{"formula": "rhombohedral C₃H₁₂AlN", "sg": "R3m", "case": "+3.6% biaxial strain in the (11-20) plane, other dimensions held", "xc": "r2SCAN+D3(BJ)", "strain energy per atom [meV per atom]": 1.211, "average in-plane normal stress (+ tensile, − compressive) [GPa]": 0.495}
{"formula": "α-CF₄", "case": "at 1.5 GPa", "xc": "DFT (LDA)", "computed band-gap energy [eV]": 10.89}
{"formula": "PtBi2SnO6", "sg": "R3", "case": "on the lattice of PtIn2SnO6", "xc": "DFT-r2SCAN", "⟨d_NN⟩ [Å]": 2.102, "mean Bi-site bond distance (CN = 6) [Å]": 2.357}
{"formula": "rhombohedral CuMnS₂", "sg": "R3̄m", "case": "on the lattice of MnPdS2", "xc": "DFT-r2SCAN", "remark": "doubtful: it relaxed to a cell whose proportions differ from the given one's by over 8%", "magnetic moment per atom [μ_B/atom]": 1.00}
{"formula": "Nb5W4", "sg": "I4/mmm", "case": "-1.5% biaxial strain in the (001) plane", "xc": "MACE-MPA-0 (machine-learned potential)", "strain energy per atom [meV per atom]": 12.01, "average in-plane normal stress (+ tensile, − compressive) [GPa]": -7.599}
{"formula": "hexagonal ZrO", "sg": "P-62m", "xc": "MGGAC", "electronic density of states near the Fermi level (within about 0.2 eV) [states/eV per atom]": 0.020}
{"formula": "orthorhombic F₄Si", "sg": "Fdd2", "xc": "rev-vdW-DF2", "atomic volume [Å3/atom]": 15.3, "observed": "F4Si (I-43m): volume = 15.83 Å³/atom (diffraction)"}
{"formula": "ZrV2CrC4", "sg": "R3m", "xc": "EV93", "magnetic moment per atom [μ_B/atom]": 0.20}
{"formula": "Eu4La4Sb3As", "sg": "Amm2", "xc": "DFT-PBEsol", "magnetic moment per atom [μ_B/atom]": 2.44}
{"formula": "Ni2Cu2Sn3", "sg": "Amm2", "xc": "DFT (LDA)", "computed band-gap energy [eV]": 0.00}
{"formula": "trigonal AlIn₃N₆Sc₂", "sg": "P3m1", "xc": "DFT-PBEsol", "atomic volume [Å3/atom]": 11.4}
{"formula": "RuGe", "sg": "P63/mmc", "case": "started as wurtzite", "xc": "RPA@r2SCAN", "ΔE relative to P213 [meV per atom]": 628.2}